First-principles data

- C6H4ClNO2 in P1, at 4 GPa: HSE06+D3(BJ) V/N 9.3 Å³/atom; vs lab value: C6H4ClNO2 (P1) at ambient pressure: volume 11.08 Å³/atom (90 K, diffraction)
- Hf2Sn2SeS in P4mm: r²SCAN+SOC V/N 21.0 Å³/atom
- Mo3Ti in #123: LDA V/N 15.0 Å³/atom
- Mg2NF in #141: OFR2 V/N 10.8 Å³/atom; vs lab value: volume 11.00 Å³/atom (diffraction)